- vanadium ruthenium nitride (V2RuN) in P63/mmc, neutral N vacancy (Vac_N): r²SCAN with the RPA's correction energy of a vacancy of N with the RPA's correction 2.66 eV
- Zr32N33 in P-43m, no spin: r2SCAN volume 12 Å³ per atom
- scandium zirconium nitride (ScZr7N8) in C2/m: r²SCAN+rVV10 (remark: 99% if the elements aren't told apart) share of the equilibrium shape on its main form of face 65.7 %
- TcNi intermetallic in P4/mmm: r2SCAN formation energy 0.2 eV per atom
- Ba3Ta4O12F2 in R-3m: r2SCAN bulk modulus 147 GPa
- lead zirconium nitride (PbZr4N3) in P63/mmc: r2SCAN magnetic moment 0.0 μB per atom
- erniggliite (Tl2SnAs2S6): r²SCAN+rVV10 volume 25 Å³ per atom; vs measured: volume = 25.17 Å³/atom (diffraction)
- CdZnGe2As4 in I-4, (110) surface: r2SCAN surface energy 0.6 J/m²
- lanthanum iridium germanide (LaIr4Ge6) in I-42m: r2SCAN volume 18 Å³ per atom
- huntite-type LaFe3(BO3)4: r²SCAN+U bulk modulus 174 GPa
- Cu2HgGeSeS3 in Cm, (001) surface: r2SCAN (remark: may be polar) surface energy 0.8 J/m²
- lanthanum scandium molybdenum oxide (La8Sc7MoO24) in P-1: HSE06 density 5.97 g/cm³, energy above competing phases 7 meV/atom